DFT results

Compound; Symmetry; Case; Theory; Remark; Result; measured
Si₃Bi₄; P4̄3m, #215; -; WC; without LO-TO splitting; highest-frequency Γ mode without LO–TO splitting 328 cm^-1; -
Nb₃InN; Cmcm, #63; -; DFT (r2SCAN); -; Debye temperature derived from elastic moduli 320.1 K; -
paramelaconite (Cu₄O₃); -; -0.8% biaxial strain in the (110) plane; DFT (r2SCAN); -; "highest spin moment of any atom 0.625 μB; energy difference ΔE with respect to the unstrained lattice 0.538 meV per atom; ⟨σ_∥⟩ (tension positive) -0.886 GPa"; unstrained Cu4O3 (I41/amd): ordered moment = 0.46 μB (single crystal, for Cu, single-crystal neutron diffraction)
Fe6Co2PtNi; P4mm; -; PBEsol+SOC; -; total magnetic moment per atom 2.05 Bohr magnetons per atom; -
Bi₃S₄; R3̄m, #166; -; r2SCAN+rVV10+SOC; doubtful: it includes the strain energy of another functional's geometry; formation energy from the elements -0.31 eV atom⁻¹; -
LaSbS; P4/nmm, #129; -; vdW-DF-C09; doubtful: it includes the strain energy of another functional's geometry; formation energy from the elements -1.79 eV atom⁻¹; -
YScAu₂Cd₂; P4/mmm, #123; -1.5% biaxial strain in the (110) plane; DFT (r2SCAN); -; "cell parameter a 3.676 angstrom; c lattice constant 9.132 angstrom; ρ_calc 10.13 g/cm³; mean nearest-neighbor separation 2.961 angstrom; shortest Au–X distance (X in the first shell) 2.946 angstrom; maximum first-shell bond length around gold 3.676 angstrom"; -
Ta₂Fe₃Al; P4/mmm, #123; -; PET-OMat-S (machine-learned potential); without LO-TO splitting; highest-frequency Γ mode without LO–TO splitting 359 cm^-1; -
C₂₈H₂₆Ge₂; P1̄, #2; -; rVV10; doubtful: two programs disagree under rVV10; electron effective mass m* 2.65 m0; -
Ti₂ZrTaW₄Si₄; Amm2, #38; -; DFT-PBEsol; -; K_0 223 GPa; -
Zr₂SnB; R3̄m, #166; -; r2SCAN+rVV10; -; formation energy from the elements -0.66 eV atom⁻¹; -
MgPd₆In; P4/mmm, #123; -; vdW-DF2; -; formation energy from the elements -0.42 eV atom⁻¹; -
Ti₂MnIn; P4/mmm, #123; -; MACE-MPA-0 (machine-learned potential); doubtful: it relaxed to a cell whose proportions differ from the given one's by over 8%; formation energy from the elements -0.24 eV atom⁻¹; -
Mn₂N; P4₂/mnm, #136; -; DFT-PBEsol; -; "N(E) within ~0.2 eV of E_F 0.750 states/eV per atom; spin polarisation of the electronic states near the Fermi level -7.10 %; highest spin moment of any atom 1.751 μB"; Mn2N (orthorhombic, Pbcn): ordered moment = 1.6 μB (for Mn, 120 K)
chalcopyrite AgAlS₂; I4̄2d, #122; +4.5% shear strain between [110] and [001]; hybrid DFT (HSE06); doubtful; hole eff. mass (directional harmonic avg.) 0.914 m0; -
Nb₂WMoSe₈; Pmm2, #25; +2.25% uniaxial strain along [100]; GFN1-xTB (tight binding); doubtful: it relaxed to a cell whose proportions differ from the given one's by over 8%; volume per atom 18.8 A^3/atom; -